Crystal; Space group; System; measured; Theory; Remark; Result
Al4TeSe2S; P3m1; Bi substituting for S, 1 in 4; -; DFT (LDA); doubtful: it includes the strain energy of another functional's geometry; substitution energy E_sub 2.8 eV
Ti4SnBiN2; P-6m2; neutral vacancy on the Ti sublattice (site 1 of 2), 32-atom supercell, referenced to the pure elements; -; r2SCAN+rVV10; doubtful; ΔEf 1.8 eV
trimagnesium dinitride; R-3c; -; Mg3N2 (Ia-3): band gap = 2.8 eV; PBEsol+D3(BJ); -; calculated band-gap energy 1.3 eV
1T-platinum ditelluride; -; Sn at the Te position, doped with 8.33% tin; -; DFT-PBEsol; -; average DOS within approximately ±0.4 eV of the Fermi level 0.357 states/eV per atom
Chevrel-phase Mo6BiSe8; -; Br at the Se position (4-fold site), substituted fraction x = 1/16; -; OFR2; doubtful: the cells may differ in a second way, such as a distortion that only some of them made, so their differences needn't come from the stated change; average DOS within approximately ±0.4 eV of the Fermi level 0.338 states/eV per atom
InGa5BAs7; R3m; Sn substituting for In, 1 in 4; -; DFT (LDA); -; calculated HOMO-LUMO gap 0.000 eV
Zn6SnO8; Fm-3m; -; -; SevenNet-l3i5 (machine-learned potential); -; bulk modulus 139 GPa
LuY2Fe9; R-3m; -; -; N12; -; "average DOS within approximately ±0.4 eV of the Fermi level 1.131 states/eV per atom; degree of spin polarisation around EF -21.67 %; largest single-site spin moment (m_max) 2.156 μ_B"
In4PAsSb2; Amm2; -; -; LAK; -; mean atomic volume 33 Å^3/atom
Sc3Pt2Ga3; P-62m; (10-10) surface, 12.2 Å film; -; r2SCAN+SOC; -; average DOS within approximately ±0.2 eV of the Fermi level 0.517 states/eV per atom
CsLiCdO2; P-1; (010) surface, 22.5-Å-thick slab; -; BLYP+D3(BJ); doubtful: it includes the strain energy of another functional's geometry; surface energy per unit area 0.9 J m⁻²
Co2FeAl; Fm-3m; Ru at the Co position, doped with 6.25% ruthenium; -; DFT (r2SCAN); -; "average DOS within approximately ±0.4 eV of the Fermi level 0.371 states/eV per atom; degree of spin polarisation around EF 4.09 %; net magnetic moment of the simulation cell (spin only) 39.16 μ_B; largest single-site spin moment (m_max) 2.974 μ_B"
ScIrSn; P4/nmm; -; -; rev-vdW-DF2; -; average DOS within approximately ±0.4 eV of the Fermi level 0.385 states/eV per atom
VCo6Ge; P4/mmm; -; -; DFT (r2SCAN); doubtful; "average DOS within approximately ±0.4 eV of the Fermi level 0.852 states/eV per atom; degree of spin polarisation around EF -54.30 %; largest single-site spin moment (m_max) 1.746 μ_B"
AuCu2InSn4; P-3m1; (11-20) surface, 10.8-Å-thick slab; -; DFT (LDA); -; work function 4.4 eV
Ti2WMoSe8; Imm2; Cd at the Ti position, substituted fraction x = 1/4; -; rVV10; -; substitution energy E_sub 3.1 eV